DFT results

| compound | space group | system | observed | method | volume [Å³ per atom] |
|---|---|---|---|---|---|
| GaAl4As5 | #8 | uniaxial strain ε = -1% along [001] | - | r2SCAN | 23 |
| Be4TeSe3 | #215 | - | - | PBEsol | 18 |
| HfLu | #187 | - | - | MACE-MPA-0 (machine-learned potential) | 25 |
| WSi3C4 | #156 | (0001) plane strained biaxially by +1.5% | - | SevenNet-0 (machine-learned potential) | 11 |
| Cu2ZnSnS4 | I-4 | - | volume 20.02 Å³/atom (293 K, diffraction) | PBE+D3 | 20 |
| Ta2I | #12 | - | - | PBEsol | 20 |
| wurtzite SnC | - | - | - | optB86b-vdW | 16 |
| HfZrO4 | #115 | (001) plane strained biaxially by -1.6% | - | SevenNet-0+D3(BJ) (machine-learned potential) | 11 |